In₅SnSb₂AsTe in P1 by PET-OMat-S+D3(BJ) (machine-learned potential) => atomic volume 34.2 A^3/atom
Zr₃W₂ intermetallic in I4/mmm, +0.8% uniaxial deformation along [001] by r²SCAN => ⟨ε_⊥⟩ -0.274 %
indium tin selenide In₄SnSe₈ in R3m by HSE06 => calculated E_g 0.41 eV
Ag₆Ge₂O₇ in P2₁, +1% uniaxial deformation along [001] by GGA-PBEsol => atomic volume 14.3 A^3/atom; vs measured: unstrained Ag6Ge2O7 (P21): volume 14.50 Å³/atom (diffraction)
MgCeNi2P2 in P-3m1 by GGA-PBEsol => C33 82.59 GPa, C44 63.09 GPa, isotropic Poisson ratio (VRH) 0.277, longitudinal sound velocity v_l (polycrystalline) 5.326 km/s, transverse elastic wave velocity in the polycrystal 2.957 km/s, Debye temperature (elastic) 396.6 K
ZrTeSe₄ in C2/m by PET-MAD-S 1.6+D3(BJ) (machine-learned potential) => bulk modulus K 29 GPa
scandium bismuth telluride Sc₅Bi₄Te in I4/mmm by r²SCAN => atomic volume 26.9 A^3/atom
Fe2InSi in P4/mmm by MACE-MPA-0 (machine-learned potential) (remark: without LO-TO splitting) => highest Γ-point phonon frequency 285 cm^-1
PbCuAsS4 in C2 by SevenNet-0 (machine-learned potential) (remark: doubtful: it relaxed to a cell whose proportions differ from the given one's by over 8%) => formation enthalpy -0.18 eV/atom
NbCo₃NiAg intermetallic in Cm, Cm ordering, 42% unlike pairs by GGA-PBEsol => formation enthalpy -0.05 eV/atom
He (helium) in P6₃/mmc, at 1.5 GPa by HSE06+D3 => calculated lowest direct bandgap 21.36 eV
sodium chromium oxide NaCr₃O₆ in Cc by PBE+U => net magnetic moment μ 0.70 μB per atom